Simulation summary

[r²SCAN] Hf2S3Te (space group Pm) (remark: doubtful: the gap is so narrow that the bands may be crossed or inverted): theoretical smallest direct gap = 0.383 eV
[r²SCANh] orthorhombic PbO (space group Pnma): theoretical smallest direct gap = 2.893 eV [experimental value: PbO (P4/nmm): smallest direct gap 2.84 eV (300 K, optical absorption)]